Computed values

compound; space group; case; method; remark; result; measured
γ-Sn3N4; -; -; revPBE; -; lattice constant a 9.183 Å; a = 9.037 Å (powder, neutron diffraction)
cochromite (CoCr2O4); -; -; r2SCAN+D4; -; formation energy -2.18 eV/atom; formation enthalpy -1437.5 kJ/mol, or -2.1284 eV/atom (298.15 K)
tetragonal Na3PS4; -; -; DFT (PBE); -; highest phonon at Γ with LO-TO splitting 541 cm⁻¹; -
AlSb; F-43m; -; DFT (PBE); -; bulk modulus 49 GPa; bulk modulus 59 GPa (zincblende)
Pb3BiV3O12; Cc; r2SCAN-optimized structure; LAK; -; calculated least direct gap 3.10 eV; -
wolframite-type MgWO4; -; -; revTPSS; -; "isotropic shear modulus 65.3 GPa; isotropic Young's modulus 170 GPa; isotropic Poisson's ratio 0.301; elastic constant C11 218 GPa; elastic constant C12 98.4 GPa; elastic constant C13 99.5 GPa"; -
zinc-blende CuCl; F-43m; -; DFT (r2SCAN); -; "highest phonon at Γ with LO-TO splitting 194 cm⁻¹; LO phonon at Γ 194 cm⁻¹"; zone-centre LO phonon 217 cm⁻¹ (single crystal)
BaTi5O11; P2_1/c; -; revPBE; -; static dielectric constant 82.9; static permittivity 42 (ceramic, microwave frequency, sintered at 1120 C)
LaAl; Cmcm; -; DFT (r2SCAN); -; formation energy -0.47 eV/atom; -
A15 V3Ge; -; -; DFT (r2SCAN); -; spin moment of V 0.13 μB; -
cubic CsSnCl3; Pm-3m; on the r2SCAN+rVV10 structure; HISS; -; calculated least direct gap 1.34 eV; optical gap 2.83 eV (at room temperature, by diffuse reflectance, on a powder)
CaSnO3; Pnma; -; revPBE+D3; -; "elastic constant C33 235 GPa; elastic constant C44 71.8 GPa; elastic constant C66 89.5 GPa"; -
delta-TaN; -; -; LAK; -; formation energy -0.81 eV/atom; TaN (phase not stated): formation enthalpy -252.3 kJ/mol, or -1.307 eV/atom (298 K)
ZrCl3; P6_3/mcm; -; optB88-vdW; -; formation energy -2.02 eV/atom; ZrCl3 (phase not stated): formation enthalpy -179 kcal/mol (single crystal, 298.15 K)
YCo3B2; P6/mmm; -; vdW-DF2; -; volume 11.5 Å³/atom; volume 11.01 Å³/atom (diffraction)
Li2ZnGe; F-43m; -; RPBE; -; formation energy -0.31 eV/atom; -
K2PdSe10; Pbam; after r2SCAN+rVV10 structural relaxation; HISS; -; calculated band gap 1.95 eV; -
NaYbS2; R-3m; -; rev-vdW-DF2; -; "lattice constant a 3.925 Å; lattice constant c 19.687 Å"; a = 3.895, c = 19.831 Å (rhombohedral alpha-NaFeO2 delafossite, hexagonal setting, X-ray diffraction)
c-Zr3N4; -; -; revTPSS; -; calculated least direct gap 0.85 eV; "band gap 1.6 eV (cubic Th3P4 type, direct; spectroscopy combined with theory, soft X-ray spectroscopy)"
Ba(IO3)2·H2O; C2/c; -; PBE0; -; "lattice constant a 13.397 Å; lattice constant b 8.153 Å; lattice constant c 9.002 Å; cell angle β 131.47 degrees"; b = 7.981 Å (single crystal, 295 K, single-crystal X-ray diffraction, on the paper's own axes)
Bi6Cu3S10I; Pnma; -; DFT (r2SCAN); -; formation energy -0.39 eV/atom; -
Re2C; P6_3/mmc; -; DFT (PBE); -; "lattice constant a 2.858 Å; lattice constant c 9.897 Å"; a = 2.842, c = 9.858 Å (powder XRD)
orthorhombic I; Cmce; -; LAK; -; "longitudinal speed of sound 2.03 km/s; transverse speed of sound 1.11 km/s; Debye temperature 94.5 K"; Debye temperature 106 K (measured at about half the Debye temperature)
ThRh3; Pm-3m; -; PET-OMat (a learned potential that was trained on PBE), at its own relaxed structure and not DFT's; -; formation energy -0.69 eV/atom; formation enthalpy -321.7 kJ/mol (cubic, 298 K)
diopside (CaMgSi2O6); C2/c; -; HSE06+D3; -; formation energy -3.14 eV/atom; formation enthalpy -3203.3 kJ/mol, or -3.32 eV/atom (diopside, 298.15 K)
GdFe3(BO3)4; R32; -; DFT (PBE); -; "spin moment of Gd 6.82 μB; spin moment of Fe 3.79 μB"; -
orthorhombic PdS2; Pbca; on the r2SCAN+rVV10 structure; mTASK; -; calculated band gap 0.35 eV; band gap 0.7 eV
α-SrTa2O6; -; -; BEEF-vdW; -; volume 13.6 Å³/atom; volume 13.12 Å³/atom (diffraction)
NaFeO2; Pna2_1; -; DFT (r2SCAN); in its own antiferromagnetic order; magnetic moment 0.00 μB/atom; NaFeO2 (R-3m): saturation moment per atom 1.25 μB (in a saturating field, pulsed-field magnetization to 25 T)
RbCuZrS3; Cmcm; -; DFT (PBE); -; calculated band gap 0.63 eV; band gap 1.44 eV (diffuse reflectance)
K4Si23 clathrate; -; -; vdW-DF-cx; -; lattice constant a 10.284 Å; a = 10.3 Å (diffraction)
D-type Er2S3; -; -; vdW-DF3-opt2; -; volume 22.7 Å³/atom; volume 22.95 Å³/atom (diffraction)